15R-ZnS (R3m) was studied in PBEsol (remark: doubtful: it includes the strain energy of another functional's geometry), where its energy relative to the P63mc (form 1) phase equals -0.49 meV per atom. Within PBEsol, trigonal C2Ge5Si5 (P3m1) is found to have an atomic volume of 18 A^3/atom. rhombohedral Fe3SO6 (R3) (at 5 GPa) was studied in SevenNet-0 (machine-learned potential), where its atomic volume equals 12 A^3/atom. cassiterite (SnO2) (+1.5% biaxial strain in the (001) plane, other dimensions held) was studied in LDA, where its reciprocal of the direction-averaged inverse hole effective mass equals 1.449 m0, its strain energy per atom equals 6.335 meV per atom and its average of the two in-plane principal stresses (tension taken as positive) equals 5.322 GPa. fluorite-type PtAl2 (Fm-3m) was studied in r2SCAN (remark: without LO-TO splitting), where its highest Γ-point phonon frequency equals 298 cm-1. Within mBJ, GeTiO4 (Cmmm) is found to have a theoretical band gap of 2.5 eV. Within r2SCAN, monoclinic FeCuRbO2 (C2/m) is found to have a largest atomic spin magnetic moment of 3.500 Bohr magnetons. cubic Ru2TaTi (Fm-3m) (at 3 GPa) was studied in PBE (remark: without LO-TO splitting), where its highest Γ-point phonon frequency equals 218 cm-1. orthorhombic Al2CdAg5 (Pmm2) was studied in r2SCAN, where its near-Fermi-level density of states (DOS, window half-width ≈ 0.2 eV) equals 0.248 states/eV per atom. tetragonal Zn4SnS5 (I-4m2) was studied in PET-MAD-S 1.6 (machine-learned potential), where its atomic volume equals 22 A^3/atom. Within SevenNet-l3i5 (machine-learned potential), trigonal Bi4NI (P3m1) (remark: doubtful: it includes the strain energy of another functional's geometry) is found to have a formation energy of 0.3 eV per atom. Within r2SCAN, monoclinic V2CrRbO7 (P2/c) is found to have a magnetic moment per atom of 0.3 μB per atom. In experiments on TiHfO4 (orthorhombic alpha-PbO2 type, disordered, Pbcn), the formation enthalpy is -2034 kJ/mol (powder, 298 K, oxide-melt solution calorimetry with tabulated oxide enthalpies). tetragonal TiHfO4 (P-4m2) was studied in PBE, where its formation energy equals -3.2 eV per atom. TiWSi4 (F222) was studied in PBE, where its near-Fermi-level density of states (DOS, window half-width ≈ 0.2 eV) equals 0.324 states/eV per atom. Within PBE+D3, trigonal Zn3HgTe4 (P3m1) is found to have a lowest zone-centre optic mode frequency (negative when imaginary) of -46.17 cm-1. YPbPSe (P4/mmm) was studied in MACE-MPA-0 (machine-learned potential), where its formation energy equals -1.0 eV per atom.